Computed values

Na2HCl (R-3m) | PET-MAD-S 1.6 (machine-learned potential) | formation energy -1.1 eV per atom
AgCu₂Ge₂Ni₃ (Pmm2, no. 25), constrained to the Ni₃AgCu₂Sn₂ lattice | DFT-PBE | average distance from each atom to its closest neighbor 2.595 Å | average of the 12 shortest interatomic distances from the Ge site 2.753 Å
tetragonal strontium zirconium oxide (I4/mcm, no. 140), uniaxially strained by +1.6% along [001] | MACE-MPA-0 (machine-learned potential) | strain energy 3.090 meV/atom | tension-positive uniaxial stress 4.211 GPa
AlGa₂O₆Sc (R3, no. 146) | DFT-PBEsol | mass density 5.181 g/cc | average distance from each atom to its closest neighbor 1.922 Å | a 5.021 Å | c lattice constant 13.54 Å | average of the 6 shortest interatomic distances from the Sc site 2.113 Å
Ba₂LaNbO₆ (C2/m, no. 12) | DFT-PBEsol | wavenumber of the lowest-lying optical phonon at the Brillouin zone centre (negative if imaginary) 62.54 cm-1
CoInNb₂S₂ (Pm, no. 6), (001) plane strained biaxially by -1.5% | DFT-PBE | a 5.173 Å | unit-cell edge length b 3.239 Å | c lattice constant 6.192 Å | mass density 7.154 g/cc | average distance from each atom to its closest neighbor 2.339 Å | minimum first-shell distance around In 2.565 Å
rock salt zirconium mononitride (Fm3̄m, no. 225) | DFT-PBE | cell volume per atom 12 Å³/atom [measured: volume 11.99 Å³/atom (diffraction)]
CoAu4 (P-1) | DFT-PBE (remark: doubtful: it includes the strain energy of another functional's geometry) | formation energy 0.2 eV per atom
CdZrO3 (R3c), +1% biaxial strain in the (10-10) plane | AM05 | average electron effective mass 0.41 m_e
beta-Ge3N4 (P63/m), +1% biaxial strain in the (0001) plane | DFT (LDA) | calculated bandgap 1.6 eV
silicon dioxide (Fddd, no. 70), uniaxially strained by +0.5% along [100] | DFT-PBEsol | average electron effective mass 0.52 m_e [measured: SiO2 (amorphous): electron mass 0.5 m_e (film, tunnelling effective mass, thermally grown thin oxide, Fowler-Nordheim tunnelling)]
C40 tungsten disilicide, (112̄0) plane strained biaxially by +1% | hybrid DFT (HSE06) | calculated bandgap 0.4 eV [measured: WSi2 (hexagonal, P6222): band gap 0.4 eV (film, from temperature dependence of resistivity, resistivity versus temperature)]
BiNiO₆W (C2/m, no. 12) | DFT (r2SCAN) | magnetic moment per atom 0.2 μ_B/atom
AlGaInP₃ (P3m1, no. 156) | DFT-PBE | orientationally averaged effective hole mass (harmonic average) 0.259 m_e
wurtzite aluminum arsenide, strained +4.5% in shear between [0001] and [112̄0] | DFT (LDA) | calculated direct gap E_g,dir 1.640 eV [measured: unstrained AlAs (zincblende, F-43m): smallest direct gap 3.14 eV (300 K, transmission)]
LaAlSc2O6 (R32) | MACE-MPA-0 (machine-learned potential) | formation energy -3.3 eV per atom